Within RPBE, 4H-Ge (space group P63/mmc) (-2.4% biaxial strain in the (0001) plane) is found to have a volume of 24 Å^3/atom. In the lab, unstrained Ge (Fd-3m) shows a volume of 22.63 Å³/atom (298 K, diffraction).
Within PBEsol, AlN (space group Fm-3m) (+2.4% shear strain between [001] and [110]) (remark: doubtful: differences from other cells or methods may come from unequal k-meshes, smearings or other settings) is found to have a frequency of the lowest Γ-point optical mode (negative values denote imaginary frequencies) of 463.1 cm^-1.
Li₈CeO₆ (space group R3̄, rhombohedral) was studied in mBJ, where its mh* (harmonic average over directions) equals 2.676 m_0.
Within PBEsol, delafossite AgInO2 (space group R-3m) is found to have a frequency of the lowest Γ-point optical mode (negative values denote imaginary frequencies) of 84.18 cm^-1.
Sn2GeSi (space group Pmm2) (-2.25% uniaxial strain along [100], other dimensions held) was studied in PBE (remark: doubtful), where its average DOS within approximately ±0.2 eV of the Fermi level equals 0.075 states/eV per atom.
Within SevenNet-0 (machine-learned potential), rock salt magnesium selenide (space group Fm3̄m, cubic) is found to have a volume of 21 Å^3/atom.
thortveitite (Sc2Si2O7) (space group C2/m) (+1% biaxial strain in the (001) plane) was studied in rigid-ion Morse (force field), where its E(ε) − E(0) equals 1.680 meV per atom and its average in-plane stress (tensile positive) equals 2.248 GPa.
Within SevenNet-0 (machine-learned potential), InAlO₃ (space group I4/mcm, tetragonal) is found to have a frequency of the lowest Γ-point optical mode (negative values denote imaginary frequencies) of -243.3 cm^-1.